First-principles data

DFT (r2SCAN) gives monoclinic Ni8P2Sb in C2/m, no. 12 a volume per atom of 11.8 Å^3/atom. DFT (r2SCAN) predicts that orthorhombic HfNd2S5 in Pnma, no. 62 has a volume per atom of 21.4 Å^3/atom. DFT (r2SCAN) gives tetragonal AlIrPtTi in I-4m2, no. 119 a volume per atom of 14.6 Å^3/atom. r2SCAN+rVV10 predicts that monoclinic C10H14CoN8O2 in C2/m, no. 12 has a volume per atom of 10.0 Å^3/atom. Measurements on it find a volume of 10.68 Å³/atom (293 K, diffraction).